Simulation summary

Compound, Space group, System, Functional, Remark, Calculated band gap [eV], measured
ScAlN2, I41/amd, "(001) surface, 4.2 Å film", DFT (PBEsol), -, 1.08, -
Na₂Cd₃Se₂S₂, Cmm2, -, HSE06@PBE, -, 1.93, -
SnSi₅(010) surface, Imm2, "5.9 Å film, hydrogen-capped", DFT (PBEsol), -, 1.04, -
pyrochlore La₂Hf₂O₇, Fd3̄m, -, DFT (PBEsol), -, 4.24, "La2Hf2O7 (Fd-3m): band gap = 5.6 eV (film, photoconductivity)"
chalcopyrite CuGaSe₂(110) surface, -, 7.9 Å film, DFT-LDA, -, 1.26, "bulk CuGaSe2 (chalcopyrite, I-42d): band gap = 1.68 eV (300 K)"
Au₂WS₄, P4̄2m, -, DFT (PBE), -, 0.73, -
CuAgCd, Cmcm, -, r2SCAN meta-GGA, -, 0.00, -
SnS(010) surface, Pnma, 4.0 Å film, HSE03, -, 1.68, "bulk SnS (Pnma): band gap = 1.01 eV (powder, diffuse reflectance spectroscopy)"
AgCuSn(001) surface, I4/mmm, 13.3 Å film, DFT (PBEsol), -, 0.00, -
WSiGe, Pmmn, "(010) surface, 8.1 Å film", r2SCAN meta-GGA, -, 0.00, -
chalcopyrite MgSiAs₂(110) surface, I4̄2d, 10.5 Å film, r2SCAN meta-GGA, -, 1.13, bulk MgSiAs2 (I-42d): optical gap = 1.83 eV (at an unstated temperature)
NiAs-type VP, P63/mmc, "(10-10) surface, 8.1 Å film", MS2, doubtful, 0.00, -
beta-Ge3N4, P63/m, "(0001) surface, 7.7 Å film", SCAN, -, 1.09, -
La₂SbBi(112̄0) surface, R3̄m, 6.9 Å film, DFT (PBE), -, 0.00, -
MgSiN₂, R3̄m, -, DFT (PBEsol), -, 4.26, MgSiN2 (Pna21): band gap = 5.6 eV (X-ray emission and absorption)
wurtzite GaP(112̄0) surface, -, 5.7 Å film, HSE06@PBE, -, 1.75, "GaP (P63mc): band gap = 2.19 eV (nanostructure, film, 10 K, photoluminescence excitation)"
Sn2SSe, -, sheet, DFT-LDA, -, 0.94, -
Ga2SeS, P-6m2, -, HSE06@PBE, -, 1.81, -
Mg₃CdHg₅Zn₃S₁₂, P31m, -, DFT (PBEsol), -, 0.71, -
MoS₂, -, isolated sheet, HSE06 hybrid DFT, -, 2.17, -
Se₂S, P1, -, optB88-vdW, -, 0.97, -
Fe2S3, R-3c, "(0001) surface, 9.1 Å film", DFT (PBEsol), doubtful, 0.00, -
HfWO₄, Pc, -, revTPSS, -, 0.00, -
HfNbC₂(112̄0) surface, R3̄m, 9.7 Å film, DFT (PBEsol), -, 0.00, -